compound & space group & system & theory & remark & result & expt. \\
\hline
tetragonal Zn₂Co₆CSe & P4/mmm, No. 123 & - & PBEsol & - & electronic density of states near the Fermi level (within about 0.2 eV) 1.129 states/eV per atom; spin polarisation of the electronic states near the Fermi level -41.22 %; largest local magnetic moment (spin contribution) 1.094 Bohr magnetons & - \\
trigonal ZnCdSeTe & P3m1, No. 156 & - & PBE & - & lowest Γ-point phonon frequency excluding acoustic modes (imaginary reported as negative) 37.87 1/cm & - \\
hexagonal zinc germanium nitride (ZnGeN₂) & P-6m2, No. 187 & at 12 GPa & PBE+D3(BJ) & - & dilatation ΔV/V -11.28 % & - \\
monoclinic AgAuPt₂ & C2/m, No. 12 & - & EAM (force field) & - & atomic volume 15.6 Å³ per atom & - \\
orthorhombic SnHf₂SiO₈ & Immm, No. 71 & - & r2SCAN & - & hole eff. mass (directional harmonic avg.) 1.979 mₑ; relative energy vs. Cmm2 ordering -5.189 meV/atom & - \\
trigonal AlCuPt & P3m1, No. 156 & - & EAM (force field) & doubtful: it relaxed to a cell whose proportions differ from the given one's by over 8% & elastic tensor component C44 39.13 GPa; Poisson's ratio (Hill) 0.359; aggregate compressional wave velocity V_P 4.297 km s⁻¹; polycrystalline transverse sound velocity 2.016 km s⁻¹; elastic Debye temperature θ_D 280.4 K & - \\
antimony telluride (Sb₂Te₃) & - & two-dimensional structure & PET-OMAD-S+D3(BJ) (machine-learned potential) & - & lowest Γ-point phonon frequency excluding acoustic modes (imaginary reported as negative) 46.51 1/cm & - \\
GaAl7P8 & Pm & +2% uniaxial strain along [010], other dimensions held & GFN1-xTB (tight binding) & - & strain energy 3.111 meV/atom; uniaxial normal stress (compression negative) 2.221 GPa & - \\
tetragonal MoW₂C₃Si₃ & I4mm, No. 107 & - & PET-MAD-S 1.6 (machine-learned potential) & - & formation energy per atom 0.35 eV per atom & - \\
orthorhombic lutetium tantalate (LuTaO₄) & Immm, No. 71 & - & PBEsol & - & hole eff. mass (directional harmonic avg.) 0.951 mₑ; relative energy vs. Cmmm ordering -25.53 meV/atom & - \\
hexagonal Co₆WNb & P-6m2, No. 187 & -2.4% biaxial strain in the (0001) plane & MACE-MPA-0 (machine-learned potential) & - & atomic volume 11.5 Å³ per atom & - \\
CsCl-type LiAg & Pm-3m & - & PBE & without LO-TO splitting & top zone-centre optical mode 312 1/cm & - \\
tetragonal SbGa₂AlN₄ & P-42m, No. 111 & - & PBEsol & - & D_calc 5.595 g/cm³; average nearest-neighbor distance 1.978 Å; lattice parameter a 4.691 Å; c 4.644 Å; ⟨d_NN⟩ (Sb site, 4-fold coordination) 2.210 Å & - \\
rhombohedral ordered In₁.₅Al₀.₅O₃ & R3, No. 146 & - & r2SCAN & - & calculated direct gap E_g,dir 2.262 eV & - \\
spinel LiTi2O4 & Fd-3m & +3% biaxial strain in the (001) plane & PBEsol & - & atomic volume 10.8 Å³ per atom & unstrained LiTi2O4 (Fd-3m): volume 10.55 Å³/atom (diffraction) \\
monoclinic GeSiCSn & Cm, No. 8 & - & PBEsol & - & electronic density of states near the Fermi level (within about 0.2 eV) 0.312 states/eV per atom & - \\
NbSi5C6 & P3m1 & - & PBEsol & - & formation energy per atom -0.12 eV per atom & - \\
YScIn2N4 & R-3m & - & LDA & doubtful: it includes the strain energy of another functional's geometry & formation energy per atom -1.31 eV per atom & - \\
monoclinic GaCuSSe & Cc, No. 9 & -2.4% biaxial strain in the (100) plane & PBE & - & longest center-to-vertex distance in the Se coordination polyhedron 2.459 Å; out-of-plane strain normal to (100) 1.674 % & - \\
rhombohedral RuBiO₃ & R3c, No. 161 & -1.5% uniaxial strain along [0001] & PBEsol & - & electronic density of states near the Fermi level (within about 0.2 eV) 0.596 states/eV per atom; strain energy 1.540 meV/atom; uniaxial normal stress (compression negative) -2.668 GPa & - \\
monoclinic NiTi₂HfSi₄ & Pm, No. 6 & -3% biaxial strain in the (010) plane & PBEsol & - & longest center-to-vertex distance in the Ti coordination polyhedron 2.954 Å; out-of-plane strain normal to (010) 3.120 % & - \\
orthorhombic GaIn₃Te₂Se₂ & F222, No. 22 & -2% uniaxial strain along [001] & r2SCAN & - & atomic volume 29.6 Å³ per atom & - \\
LaNiBN & P4/nmm & +2.4% biaxial strain in the (110) plane, other dimensions held & PBEsol & - & electronic density of states near the Fermi level (within about 0.2 eV) 0.457 states/eV per atom; strain energy 16.14 meV/atom; direction-averaged in-plane stress σ_ip (positive for tension) 8.077 GPa & - \\
monoclinic SnGeSi₂O₈ & P2/m, No. 10 & -2.4% biaxial strain in the (001) plane & PBE & - & atomic volume 9.3 Å³ per atom & - \\